Calculated properties

r2SCAN gives PrMnGe (P4/nmm) a magnetic moment of 2.44 μB/atom.

SOGGA gives CoCr<sub>2</sub>Se<sub>4</sub> (C2/m, #12) a magnetic moment of 0.98 μB/atom.

r2SCAN predicts that the (001) surface of MnGa12 (Im-3) (7.5 Å film) has a magnetic moment of 0.27 μB/atom.

r2SCAN predicts that Fe<sub>6</sub>Ga (C2/m, #12) has a magnetic moment of 2.18 μB/atom.

PBEsol predicts that MnFeB2 (I41md) has a magnetic moment of 0.82 μB/atom. Experiment gives MnFeB2 (alloy, Pnma) a saturation moment per atom of 0.6816 μB (magnetometry).

r2SCAN gives NiRhCo<sub>8</sub>Pt (Cm, #8) a magnetic moment of 1.56 μB/atom.

r2SCAN gives a (10-11)-oriented surface of V<sub>7</sub>Fe<sub>6</sub> (R-3m, #166) (4.0 Å thick) (remark: doubtful) a magnetic moment of 1.43 μB/atom.

PBE0 gives CsTiTe<sub>2</sub> (C2/c, #15) a magnetic moment of 0.25 μB/atom.

r2SCAN gives SrIr<sub>2</sub>O<sub>6</sub> (P-31m, #162) a magnetic moment of 0.23 μB/atom.

r2SCAN predicts that the (110) surface of Mn2FeGe (F-43m) (4.0 Å film) has a magnetic moment of 2.70 μB/atom.

HSEsol gives the (110) surface of Fe2Pt3Ni (P4/mmm) (3.8 Å film) a magnetic moment of 1.50 μB/atom.

PBEsol gives Ba<sub>2</sub>SrFe<sub>2</sub>PbO<sub>9</sub> (P-3m1, #164) a magnetic moment of 0.49 μB/atom.

HSE06 predicts that the (110) surface of LiBa2RuO6 (Fm-3m) (8.5 Å film) has a magnetic moment of 0.10 μB/atom.

PBEsol predicts that VFeMo6B8 (Cm) has a magnetic moment of 0.11 μB/atom.

r2SCAN+rVV10 gives Cs<sub>4</sub>Cu<sub>3</sub>NiAs<sub>4</sub> (P1, #1) a magnetic moment of 0.13 μB/atom.

WC gives a slab cut parallel to the (111) plane of MoO<sub>2</sub> (roughly 8 angstroms thick) a magnetic moment of 0.66 μB/atom.

r2SCAN predicts that the (110) surface of CoPt2Pd (P4/mmm) (3.8 Å film) has a magnetic moment of 0.82 μB/atom.

HSE06 gives a (1 1 1)-oriented surface of Fe<sub>3</sub>As (Pm-3m, #221) (4.1 Å thick) a magnetic moment of 2.32 μB/atom.

HSE06 gives a slab cut parallel to the (101) plane of Mn<sub>3</sub>N<sub>2</sub> (about 11 Å thick, with iron in place of the outermost manganese) a magnetic moment of 1.80 μB/atom.

PBEsol predicts that a (1 1 0)-oriented surface of MnRhNiGa (F-43m, #216) (6.2 Å thick) has a magnetic moment of 1.09 μB/atom.

r2SCAN gives TiCo<sub>3</sub> (R-3m, #166) (remark: doubtful) a magnetic moment of 0.75 μB/atom.

BEEF-vdW gives a (1 1 0)-oriented surface of CoNiZnGe (F-43m, #216) (8.1 Å thick) a magnetic moment of 0.01 μB/atom.

r2SCAN gives a (1 0 0)-oriented surface of MgMnCu<sub>2</sub>S<sub>4</sub> (I-42m, #121) (5.3 Å thick) a magnetic moment of 0.38 μB/atom.

HSE06 gives a (0 0 1)-oriented surface of Rh<sub>2</sub>Ni<sub>3</sub> (Immm, #71) (12.8 Å thick) a magnetic moment of 1.07 μB/atom.

HISS predicts that Fe8Pt (I4/mmm) has a magnetic moment of 2.58 μB/atom.

LDA predicts that a (1 1 0)-oriented surface of Zr<sub>2</sub>CrZn (P4/mmm, #123) (11.5 Å thick) has a magnetic moment of 0.33 μB/atom.

r2SCAN predicts that GeCr<sub>2</sub>VSe<sub>2</sub>S<sub>4</sub> (P1, #1) has a magnetic moment of 0.75 μB/atom.

PBEsol gives RbCoBiCl<sub>6</sub> (P312, #149) a magnetic moment of 0.33 μB/atom.

PBEsol gives a (10-10) film of Ti2Sn (about 8 Å thick, with Ga for the outermost Sn) a magnetic moment of 0.15 μB/atom.

EV93 gives a (1 1 0)-oriented surface of VMn<sub>2</sub>Zn (P4/mmm, #123) (4.1 Å thick) (remark: doubtful) a magnetic moment of 0.94 μB/atom.

EV93 gives the (11-20) surface of PdCo2NiGe2 (P3m1) (4.0 Å film) a magnetic moment of 0.56 μB/atom.

HISS predicts that a (1 1 0)-oriented surface of HfV<sub>2</sub>O<sub>6</sub> (C2/m, #12) (6.5 Å thick) has a magnetic moment of 0.22 μB/atom.